Computed values

| Formula | Symmetry | Functional | Remark | Result | observed |
|---|---|---|---|---|---|
| Ir2CaBaGe6 | Amm2, no. 38 | r2SCAN+SOC | - | calculated band gap 0.00 eV | - |
| Al2ZrZn3Ir6 | Immm, no. 71 | PBEsol | without LO-TO splitting | highest zone-center phonon 330 cm⁻¹ | - |
| Al5PtCu4 | P4/mmm, no. 123 | rSCAN | doubtful: it includes the strain energy of another functional's geometry | formation energy -0.34 eV per atom | - |
| Ba2H3Br | P-3m1, no. 164 | r2SCAN+D3(BJ) | - | volume 21.4 Å³ per atom | volume = 21.56 Å³/atom (diffraction) |